Calculated properties

Sr2ZnGe2O7 (space group P-42_1m) by r²SCAN => theoretical smallest direct gap 3.80 eV [experimental value: band gap 4.31 eV (powder, 295 K, diffuse reflectance)]